Computed values

SevenNet-0 (machine-learned potential) run on B19 IrMo (space group Pmma, orthorhombic) finished: cell volume per atom = 15.0 A^3/atom; vs expt.: volume = 14.64 Å³/atom (diffraction)